Calculated properties

When Ag$_{2}$InGaF$_{6}$ [C2/m] (on the lattice of Ag2AuGaF6) is calculated with r2SCAN meta-GGA (remark: doubtful: two programs disagree under PBEsol), the average nearest-neighbor distance ⟨d$_{NN}$⟩ is 2.005 angstrom and the avg. NN distance at the In site (2 neighbors) is 2.303 angstrom.
We ran HSE06 hybrid DFT on PtCoCuAl$_{2}$ [Cm] and found that its DOS within ~0.4 eV of E$_{F}$ is 0.461 states/eV per atom.
We ran DFT (PBEsol) on GeSb [Fm-3m] and found that its electron-phonon interaction constant lambda is 0.932 and its conduction-electron mean free path at room temperature is 7.061 nm.
We ran PET-OMat-S (machine-learned potential) on MgZrIrCu [F$\bar{4}$3m] and found that its bulk modulus is 132 GPa.
When SrAl [Pm$\bar{3}$m] is calculated with DFT (PBEsol), the directionally averaged bare plasma frequency is 5.193 eV and the direction-averaged resistivity scaling figure of merit (ρ$_{0λ}$) is 13.37 10⁻¹⁶ Ω m².
When ScPOTeSe2 [P1] is calculated with DFT (PBEsol) (remark: without LO-TO splitting), the top zone-centre optical mode is 901 1/cm.
When Sn$_{2}$SSe$_{2}$Te [P3m1] is calculated with rev-vdW-DF2, the heat of formation is -0.27 eV atom⁻¹.
When W$_{2}$Mo$_{2}$GeSi$_{7}$ [P4mm] is calculated with r2SCAN+SOC, the DOS within ~0.4 eV of E$_{F}$ is 0.101 states/eV per atom.
When ZrTaMo$_{2}$ [Fm$\bar{3}$m] is calculated with optB88-vdW, the DOS within ~0.2 eV of E$_{F}$ is 1.154 states/eV per atom and the average Fermi velocity is 5.174 10⁵ m/s.
We ran HSE06+D3(BJ) on HfTiSe$_{2}$Te$_{2}$ [P2/m] (+1% uniaxial strain along [010]) and found that its theoretical VBM–CBM gap is 0.00 eV.
When cesium nitrite (CsNO$_{2}$) [Imm2] is calculated with DFT (PBEsol), the atomic volume is 24.9 Å^3/atom.
When Ta2WSiC4 [P3m1] is calculated with r2SCAN meta-GGA, the cell length a is 3.251 angstrom, the c-axis length is 11.22 angstrom, the ρ is 10.05 g cm⁻³, the average nearest-neighbor distance ⟨d$_{NN}$⟩ is 1.977 angstrom, the shortest C–neighbor distance in the first coordination shell is 1.906 angstrom and the distance from C to its farthest first-shell neighbor is 2.162 angstrom.
When HfTiCN [P$\bar{6}$m2] is calculated with r2SCAN meta-GGA, the intrinsic resistivity at 300 K is 43.8 micro-ohm cm.
When Y$_{2}$CuSn [P4/mmm] is calculated with HSE06 hybrid DFT, the atomic volume is 24.3 Å^3/atom.
We ran MS-B86bl on ordered Si$_{0.5}$Sn$_{0.5}$ [P3m1] and found that its atomic volume is 27.6 Å^3/atom.
We ran r2SCAN meta-GGA on Mg$_{2}$Zn$_{3}$Se$_{4}$Te [Imm2] and found that its electron band mass is 0.16 m₀.
We ran r2SCAN+D3(BJ) on Ba2As2O7 [Imma] and found that its theoretical minimum direct band gap is 1.276 eV.
When Ag$_{5}$BiF$_{8}$ [C2/m] is calculated with DFT (PBEsol), the Debye temperature from elastic constants is 124.6 K.
When Rb$_{2}$WOCl$_{5}$ [I4mm] is calculated with r2SCAN meta-GGA (remark: without LO-TO splitting), the top zone-centre optical mode is 970 1/cm.
We ran r2SCAN+SOC on chalcopyrite zinc tin antimonide (+0.75% biaxial strain in the (110) plane) and found that its theoretical VBM–CBM gap is 0.00 eV. As measured, unstrained ZnSnSb2 (I-42d) has a band gap of 0.4 eV.
When BiInS$_{3}$ [Cmc2$_{1}$] is calculated with SCAN+rVV10, the heat of formation is -0.53 eV atom⁻¹.
When Zr4Fe2Pt2Bi3Sb [C2] is calculated with LDA+U, the theoretical VBM–CBM gap is 0.95 eV.
We ran DFT (PBEsol) on ordered Rh$_{5}$Zn$_{0.5}$Cd$_{0.5}$ [I4/mmm] and found that its DOS within ~0.4 eV of E$_{F}$ is 1.221 states/eV per atom, its modulus of rigidity (Hill average) is 121.9 GPa, its Hill Young's modulus E$_{H}$ is 313.4 GPa, its Γ-point frequency of the computational cell's topmost phonon branch is 237.5 1/cm, its mixing energy relative to Rh$_{5}$Zn and Rh$_{5}$Cd in the P4/mmm structure is 9.944 meV per atom and its Poisson's ratio (Hill) is 0.286.
When ZrTi$_{2}$Se$_{3}$H$_{3}$I$_{3}$ [Cm] is calculated with rVV10, the hole effective mass (harmonic mean over directions) is 1.362 m₀, the modulus of rigidity (Hill average) is 22.21 GPa, the Hill Young's modulus E$_{H}$ is 56.85 GPa, the Γ-point frequency of the computational cell's topmost phonon branch is 1020 1/cm, the mixing energy relative to ZrSeHI and TiSeHI in the R3m structure is 8.937 meV per atom and the Poisson's ratio (Hill) is 0.280.
When Zn$_{5}$S$_{2}$Se$_{2}$Te [R3m] is calculated with SG4 (remark: doubtful: the gap is so narrow that the bands may be inverted), the hole effective mass (harmonic mean over directions) is 0.253 m₀.
We ran r2SCAN meta-GGA on MgFeF$_{6}$ [R$\bar{3}$] (+1.6% biaxial strain in the (0001) plane) (remark: doubtful: two programs disagree under PBEsol) and found that its total magnetic moment per atom is 0.50 Bohr magnetons per atom.
We ran DFT (PBEsol) on ordered Ge$_{0.25}$Si$_{0.75}$ [R$\bar{3}$] (-0.5% uniaxial strain along [0001]) and found that its DOS within ~0.2 eV of E$_{F}$ is 0.134 states/eV per atom, its strain energy is 0.224 meV per atom and its σ (uniaxial, tension positive) is -0.729 GPa.
We ran HSE06 hybrid DFT on Be$_{2}$CdZn$_{2}$S$_{5}$ [R3m] (at 8 GPa) and found that its theoretical VBM–CBM gap is 3.17 eV.
When Mn2FeZn [P4/mmm] is calculated with BEEF-vdW, the total magnetic moment per atom is 1.65 Bohr magnetons per atom.
When WAl$_{2}$Cu [P4/mmm] is calculated with DFT (PBEsol) (remark: doubtful), the average Fermi velocity is 5.884 10⁵ m/s.
When Sr2AuAl7 [P-4m2] is calculated with DFT (PBEsol), the lowest zone-center optical phonon frequency (negative if imaginary) is 41.54 1/cm, the ρ$_{ab}$ (phonon-limited, 300 K) is 13.72 micro-ohm cm, the phonon-induced electrical resistivity in the c direction at room temperature is 91.03 micro-ohm cm, the electron-phonon interaction constant lambda is 0.241 and the conduction-electron mean free path at room temperature is 12.60 nm.
When GaSc$_{3}$InN$_{5}$ [Imm2] is calculated with r2SCAN meta-GGA (remark: doubtful), the hole effective mass (harmonic mean over directions) is 0.468 m₀.